| crystal | system | functional | calculated min. direct gap [eV] | lab value |
|---|---|---|---|---|
| ferroelectric sodium nitrite(010) surface | 11.0 Å slab | HSE06@PBE | 4.004 | bulk NaNO2 (Imm2): optical gap = 3.22 eV (77 K, optical absorption onset) |